Calculated properties

With DFT-r2SCAN, we obtain for the (001) face of AuTeI [P21/c, No. 14] (7.1 Å thin film) an ionization energy of 6.25 eV.

Calculations on the (001) face of Ba2CuO3 [Immm, No. 71] (6.5 Å thin film) with PBEsol+U (remark: doubtful: it includes the strain energy of another functional's geometry) yield a surface energy of 0.45 J/m².

Calculations on the (100) face of Sc2InN3 [C2/m, No. 12] (6.8 Å thin film) with DFT-PBEsol yield a mean distance to the nearest neighbour of 2.226 Å, a distance between the film's outermost nuclei of 4.535 Å and a shortest distance between two atoms of 2.191 Å.

With DFT-HSE06, we obtain for 3C-aluminum nitride a calculated smallest direct gap of 5.288 eV. Experiment gives AlN (F-43m) a smallest direct gap of 5.93 eV (film, spectroscopic ellipsometry).

Calculations on K2AuSb [Cmcm] with PET-MAD-S 1.6 (machine-learned potential) yield a volume of 34.0 Å³ per atom.

With PET-OMat-S (machine-learned potential), we obtain for ThCoAu [P63/mmc] a highest zone-centre vibration of the computed cell of 194.7 cm⁻¹.

With PBE+D3, we obtain for a nanosheet of ordered SnSe1.25S0.75 [Cm, No. 8] (1L) (remark: doubtful) an electron affinity of 5.35 eV.

Calculations on a neutral Al-on-Co antisite in cobalt aluminide [P213, No. 198] (periodic cell with 32 atoms) with DFT-PBE yield a spin polarisation near the Fermi level of -6.51 % and a largest spin moment on one atom of 0.319 μB.